Within HSE12s, Fe3Pt2Ni (C2/m, #12) (under an applied pressure of 3 GPa) is found to have a density of states within about 0.2 eV of the Fermi energy of 0.339 states/eV per atom, a spin polarisation of the electronic states near the Fermi level of -36.24 % and a largest single-site spin moment (m_max) of 3.526 μB.
C10H4Cl2N4S4 (P21/c, #14) was studied in HSE06+D3 (remark: doubtful), where its me* equals 0.90 m_0.
Within PET-OMat-S (machine-learned potential), Fe2WCSn (P4/mmm, #123) ((001)-plane biaxial strain: +2%) is found to have an energy relative to the unstrained structure of 11.47 meV per atom and a mean in-plane stress σ∥ (positive = tensile) of 6.550 GPa.
Fe5Co4Pt (P4/mmm, #123) was studied in PBEsol, where its magnetization M equals 2.09 μB/atom.
Within PET-MAD-S 1.6 (machine-learned potential), Hg3PbS2Se2 (Cmm2) is found to have a mean atomic volume of 28.3 Å^3/atom.
Ta2Ag (Fmmm) was studied in PBEsol, where its density ρ equals 15.08 g cm⁻³, its mean nearest-neighbour (NN) spacing equals 2.785 Å, its a equals 3.506 Å, its unit-cell parameter b equals 4.328 Å, its c equals 13.64 Å and its average distance from the Ag site to its 12 nearest neighbors equals 2.943 Å.
Within r2SCAN, copper indium diselenide (CuInSe2) (Ima2, #46) (chemically ordered, Ima2) is found to have a mean atomic volume of 24.6 Å^3/atom. In the lab, CuInSe2 (I-42d) shows a volume of 24.26 Å³/atom (diffraction).
Within r2SCAN, SrRhO3 (Imma, #74) is found to have a density of states within about 0.2 eV of the Fermi energy of 0.432 states/eV per atom, a spin polarisation of the electronic states near the Fermi level of -94.29 % and a largest single-site spin moment (m_max) of 0.593 μB.
Within rVV10, C9H6FNO3S (P-1, #2) is found to have a heat of formation of -0.30 eV per atom.
Within LDA, C26H28N4O2 (P21/c, #14) is found to have a calculated minimum vertical band gap of 1.920 eV.
Cd2InTaO6 (R3, #146) was studied in PET-OMat-S (machine-learned potential), where its elastic modulus C44 equals 60.66 GPa, its isotropic Poisson ratio (VRH) equals 0.323, its aggregate compressional wave velocity VP equals 5.442 km s⁻¹, its transverse wave speed cT in a polycrystalline solid equals 2.784 km s⁻¹ and its θD from the mean sound velocity equals 394.5 K.
Rb2TlBr3 (Immm, #71) (using the K2TlBr3 cell parameters) was studied in PET-OMat-S (machine-learned potential), where its modulus of rigidity (Hill average) equals 7.33 GPa, its VRH Young's modulus equals 19.55 GPa, its isotropic Poisson ratio (VRH) equals 0.334, its aggregate compressional wave velocity VP equals 2.567 km s⁻¹, its transverse wave speed cT in a polycrystalline solid equals 1.281 km s⁻¹ and its θD from the mean sound velocity equals 127.1 K.
Within HSE12s, Mg3Cd2ZnTe6 (P-4m2) is found to have a calculated band gap of 2.39 eV.
Within PBEsol+SOC, GdLi2Au3 (P4/mmm, #123) is found to have a magnetization M of 1.18 μB/atom.
Hf4O4TeS3 (Amm2) was studied in r2SCAN+rVV10, where its calculated band gap equals 0.65 eV.
carbon ditelluride (CTe2) (Cmce, #64) (under an applied pressure of 1.5 GPa) was studied in vdW-DF-C09, where its mean atomic volume equals 27.4 Å^3/atom.
Within SevenNet-l3i5 (machine-learned potential), CaOsPtSi2 (I-4m2) is found to have a lowest zone-center optical phonon frequency (negative if imaginary) of 107.8 cm⁻¹.
cesium hexachlorotantalate(V) (CsTaCl6) (F-43m, #216) was studied in r2SCAN, where its modulus of rigidity (Hill average) equals 2.52 GPa, its VRH Young's modulus equals 6.69 GPa, its elastic modulus C11 equals 8.54 GPa, its elastic modulus C12 equals 5.45 GPa and its elastic modulus C44 equals 3.50 GPa.
Within r2SCAN, dimanganese nitride (Mn2N) (P-31m, #162) (all spins aligned parallel) is found to have a density of states within about 0.2 eV of the Fermi energy of 0.414 states/eV per atom, a spin polarisation of the electronic states near the Fermi level of -11.42 % and a largest single-site spin moment (m_max) of 2.387 μB. As measured, Mn2N (orthorhombic, Pbcn) has an ordered moment of 1.6 μB (for Mn, 120 K).
LaPt (P63/mmc) was studied in BEEF-vdW, where its heat of formation equals -1.12 eV per atom. When LaPt (Cmcm) is measured, the formation enthalpy is -199 kJ/mol, or -1.03 eV/atom (298 K, high temperature calorimetry).
Within r2SCAN, Rb3CoH6 (Fm-3m, #225) ((111)-plane biaxial strain: +2.4%) is found to have a median photon energy of the optical transitions of 6.874 eV, an energy relative to the unstrained structure of 2.356 meV per atom and a mean in-plane stress σ∥ (positive = tensile) of 1.109 GPa.
In3Al3P4As2 (P3m1, #156) ((0001)-plane biaxial strain: +3%) was studied in PBEsol, where its me* equals 0.08 m_0.
Within SevenNet-l3i5 (machine-learned potential), InGa4N4Sb (Cm, #8) is found to have a heat of formation of -0.02 eV per atom.
YAu3O6 (C2/m, #12) was studied in r2SCAN, where its density ρ equals 9.117 g cm⁻³, its mean nearest-neighbour (NN) spacing equals 2.021 Å, its a equals 10.04 Å, its unit-cell parameter b equals 6.875 Å, its c equals 4.102 Å and its cell angle beta (conventional cell) equals 93.43 degrees.
Within PET-OMat-S (machine-learned potential), Li2Ti3VO8 (P4332) (remark: not the ground state) is found to have an aggregate compressional wave velocity VP of 7.374 km s⁻¹, a transverse wave speed cT in a polycrystalline solid of 4.093 km s⁻¹ and a θD from the mean sound velocity of 612.9 K.
LiGeBiSe3 (P3m1, #156) was studied in HSE06, where its K0 equals 39 GPa.
Within HSE06, BaSbAs2 (C2/m, #12) (under an applied pressure of 4 GPa) is found to have a density of states within about 0.2 eV of the Fermi energy of 0.047 states/eV per atom.
Within PET-OMAD-S (machine-learned potential), Ti3Au3Zn3Al2Ga (P-1, #2) (ordered, space group P-1, 44% unlike pairs) is found to have a mean atomic volume of 15.3 Å^3/atom.
Within rVV10, C10H8Br2F2N2Pt (P-1) (at 0.5 GPa) is found to have a me* of 1.54 m_0.
Within PBEsol, Ca2NiPdO6 (R-3, #148) (ordered, space group R-3, 0% unlike pairs) is found to have a mean atomic volume of 11.8 Å^3/atom.
Within HSE06, Fe2PtAlC (P4/mmm, #123) is found to have a magnetization M of 1.03 μB/atom.
Al3S4 (P-43m, #215) was studied in r2SCAN, where its density of states within about 0.2 eV of the Fermi energy equals 0.326 states/eV per atom and its relative total energy (C2/m phase taken as zero) equals 14.33 meV per atom.